Calculated properties

r²SCAN gives tetragonal Ga2 In1 Sb3 (No. 119) a lowest optical phonon frequency at Γ (imaginary shown as negative) of 45.74 1/cm, a Tr(κ$_{L}$)/3 at 300 K of 14.78 W m-1 K-1, a lattice thermal conductivity perpendicular to the c axis at 300 K of 16.19 W m-1 K-1, a c-axis component of the lattice thermal conductivity tensor at 300 K of 11.95 W m-1 K-1 and an isotropic average of the lattice thermal conductivity tensor at 300 K in the absence of isotopic disorder of 14.96 W m-1 K-1.
PET-OMAD-S (machine-learned potential) gives orthorhombic Al5 As4 Sb1 (No. 44) (remark: without LO-TO splitting) a highest phonon wavenumber at q = 0 (without LO–TO splitting) of 356 1/cm.
PBEsol gives hexagonal Li1 O2 V1 (No. 194) an E$_{form}$ of -2.5 eV atom⁻¹.
PBEsol predicts that monoclinic Hf1 Mg2 O4 (No. 12) (-2.25% (100) biaxial strain) has a static dielectric constant κ of 13.
SOGGA11 predicts that tetragonal Ca1 Sn1 Te2 (No. 123) has an E$_{form}$ of -1.1 eV atom⁻¹.
PBEsol predicts that cubic Al1 Sc2 Ti1 (No. 225) has a mean density of states in a window of roughly ±0.2 eV centred on E$_{F}$ of 1.078 states/eV per atom, a ⟨v$_{F}$⟩ of 2.637 10⁵ m/s, a spin polarization near E$_{F}$ of 44.29 %, a G$_{Hill}$ of 35.53 GPa, a modulus of elasticity (Hill average) of 92.72 GPa and a stiffness matrix element C11 of 96.90 GPa.
HSE06 gives GaTeS (Cmcm) (at 4.5 GPa) a lowest optical phonon frequency at Γ (imaginary shown as negative) of -167.4 1/cm.
r²SCAN predicts that CrB-type VB (+1.2% (100) biaxial strain) has a V/N of 9 Å³ per atom. In the lab, unstrained VB (Cmcm) shows a volume of 9.16 Å³/atom (295 K, diffraction).